First-principles data

At the HSE06@PBE level, rock-salt HRb (Fm-3m) shows a calculated largest energy gap near the Fermi level of 3.860 eV and a calculated ε(lowest unoccupied) − ε(highest occupied) of 3.860 eV. Experiment gives HRb (Fm-3m) a band gap of 4.91 eV (powder, optical transmission).
At the SevenNet-0 (machine-learned potential) level, MoReW2 (Ama2) shows a cell volume per atom of 16.0 Å³ per atom.
At the EAM (force field) level, CoFe2Pd (P4/mmm) shows a C44 of 98.71 GPa.
According to DFT (PBE), a sheet of WSSe (Pm) (1 layer) has a calculated energy band gap of 1.82 eV. In the lab, WSSe (P3m1) shows an optical gap of 1.89 eV (film, 1 layer, 4 K, reflectance contrast and photoluminescence).
At the DFT (PBE) level, a neutral Ga vacancy (site 1 of 2) in InGa2Al3N6 (P3m1) (48-atom cell, from the pure elements) shows an E_f of 6.73 eV.
According to DFT (PBE), a neutral Al-on-P antisite (site 1 of 2) in Ga2Al2P3As (Pmm2) (32-atom cell) (remark: doubtful) has a net μ_spin per cell of 0.243 μ_B and a highest spin magnetic moment among all atomic sites of 0.020 μ_B.
According to DFT (PBEsol), HfO8TaTi2 (Cmm2) has a cell volume per atom of 11.3 Å³ per atom.
According to DFT (PBEsol), a neutral Al vacancy (site 2 of 2) in Ga2AlN3 (P3m1) (48-atom cell) has a highest spin magnetic moment among all atomic sites of 0.442 μ_B.
At the rSCAN level, TaWC2 (Pmm2) shows a DOS near E_F (about ±0.4 eV) of 0.524 states/eV per atom.
According to DFT (PBEsol), the (11-20) AlAs2B surface (R3m) (3.7 Å thick film) has an ionization potential (IP) of 5.53 eV.
According to SCAN, the Ca_Sr defect in NbO6Sr2Ti (I4/m) (sublattice concentration 1/6) (remark: doubtful: it includes the strain energy of another functional's geometry) has a substitution energy E_sub of 0.38 eV.
At the PET-OMat-S (machine-learned potential) level, AlCdCrS4 (Imma) shows a modulus of rigidity (Hill average) of 31.12 GPa, a Young's modulus (Voigt–Reuss–Hill average) of 82.66 GPa, a max. Γ phonon freq. (computed cell) of 397.7 1/cm, a ΔE_mix vs. Fd-3m CdCr2S4 and Fd-3m CdAl2S4 of -1.690 meV atom⁻¹, a Poisson's ratio (Hill) of 0.328 and a longitudinal wave speed c_L in a polycrystal of 5.626 km s⁻¹.
At the BLYP level, the (11-20) AsBrCuGa surface (R3m) (8.1 Å thick film) shows an ionization potential (IP) of 4.99 eV.
According to DFT (PBE), a neutral O vacancy in Li2NbSbO6 (R-3) (40-atom cell, from the pure elements) (remark: doubtful: the cells may differ in a second way, such as a distortion that only some of them made, so their differences needn't come from the stated change) has an E_f of 2.61 eV.
According to SevenNet-0+D3(BJ) (machine-learned potential), Hf2O8SiSn (I-4m2) has a modulus of rigidity (Hill average) of 65.36 GPa, a Young's modulus (Voigt–Reuss–Hill average) of 176.8 GPa, a C11 of 331.5 GPa, a C12 of 116.0 GPa, a C13 of 126.7 GPa and a C33 of 409.2 GPa.
According to DFT-LDA, a two-dimensional crystal of tetragonal OSn (4-layer) has a calculated energy band gap of 0.33 eV. Experimentally, OSn (P4/nmm) has an optical gap of 4.2 eV (nanostructure, 1 layer, electron energy-loss onset).